trigonal InN5SbSc5 (space group P3m1)
functional: rVV10
elastic constant C33: 144.2 GPa
elastic constant C44: 38.05 GPa

NbW3Se8 (space group Pmm2), -1% uniaxial strain along [100]
functional: r²SCAN+D3(BJ)
calculated band gap: 0.00 eV

zircon (O4SiZr), -3% [110] uniaxial strain
functional: DFT (PBEsol)
calculated smallest direct gap: 4.791 eV

monoclinic ordered In0.5Ga0.5P0.5Sb0.5 (space group Cm), -0.8% [001] uniaxial strain
functional: DFT (PBEsol)
longest distance from Sb to its first shell of neighbours: 2.867 Å
mean transverse strain: 0.272 %

orthorhombic ordered Ga0.75Al0.25P (space group Pmm2), -2% [001] uniaxial strain
functional: GFN1-xTB (tight binding)
volume: 22.1 Å³/atom

tetragonal lead titanium niobium oxide (Pb2TiNbO6) (space group P4/mmm)
functional: LAK
remark: doubtful: it includes the strain energy of another functional's geometry
formation energy: -2.49 eV/atom

rhombohedral cadmium zirconium fluoride (CdZrF6) (space group R-3m)
functional: DFT (PBEsol)
formation energy: -2.68 eV/atom

monoclinic Na2H3CO4F (space group P2_1/m), biaxial ε∥ = -2%, (010) plane
functional: SevenNet-0 (machine-learned potential)
volume: 10.1 Å³/atom

L12 PdCu3 (space group Pm-3m), +1% biaxial strain in the (001) plane
functional: PET-OMat-S (machine-learned potential)
energy relative to the unstrained cell: 1.120 meV/atom
mean in-plane stress, positive in tension: 1.353 GPa

rhombohedral Au3AgSn4 intermetallic (space group R3), biaxial ε∥ = +0.5%, (0001) plane
functional: PET-OMAD-S (machine-learned potential)
volume: 21.2 Å³/atom

orthorhombic AsCCr2Ni (space group Amm2)
functional: DFT (PBE)
formation energy: -0.07 eV/atom

hexagonal AsITa (space group P-6m2)
functional: SevenNet-l3i5 (machine-learned potential)
remark: doubtful: it includes the strain energy of another functional's geometry
formation energy: -0.15 eV/atom

GeSi2C2Sn (space group P3m1)
functional: DFT (PBEsol)
volume: 15.4 Å³/atom

beta-Ge3N4 (space group P63/m), +1% biaxial strain in the (0001) plane
functional: DFT (PBEsol)
calculated smallest direct gap: 1.865 eV

purple gold (Al2Au)
functional: PET-MAD-S 1.6 (machine-learned potential)
volume: 18.3 Å³/atom
measured: volume 18.00 Å³/atom (diffraction)

tetragonal ordered Hf0.5Zr0.5CO4 (space group I-4m2)
functional: SevenNet-0 (machine-learned potential)
elastic constant C44: 109.9 GPa
Poisson's ratio (Hill average): 0.325
longitudinal speed of sound in a polycrystal: 6.938 km/s
transverse speed of sound in a polycrystal: 3.537 km/s
elastic Debye temperature: 553.0 K

Os (space group P63/mmc), at 4 GPa
functional: DFT (PBE)
resistivity times mean free path, ρλ (in the basal plane): 6.437 10⁻¹⁶ Ω m²
resistivity times mean free path, ρλ (along c): 4.359 10⁻¹⁶ Ω m²

trigonal Be3Cd3SSe5 (space group P3m1)
functional: DFT (PBEsol)
calculated band gap: 1.05 eV

MnP-type FeP (space group Pnma), biaxial ε∥ = +2%, (010) plane
functional: SevenNet-l3i5 (machine-learned potential)
volume: 11.3 Å³/atom
measured: unstrained FeP (Pnma): volume 11.80 Å³/atom (diffraction)

monoclinic scandium gallium aluminum antimonide (Sc2GaAl2Sb5) (space group Cm)
functional: B3LYP
calculated band gap: 1.82 eV

tetragonal AlCdS4Sb (space group I-4), 1.5 GPa
functional: DFT (PBEsol)
change in volume: -4.756 %

Ga2AlN3 (space group I-4m2)
functional: PET-MAD-S 1.6 (machine-learned potential)
volume: 11.1 Å³/atom

6H-SiC (space group P63mc), +4.5% biaxial strain in the (0001) plane
functional: MEAM (force field)
energy relative to the unstrained cell: 58.07 meV/atom
mean in-plane stress, positive in tension: 12.85 GPa

rhombohedral MoS2, 0.5 GPa
functional: GW (G₀W₀@PBEsol)
calculated smallest direct gap: 2.290 eV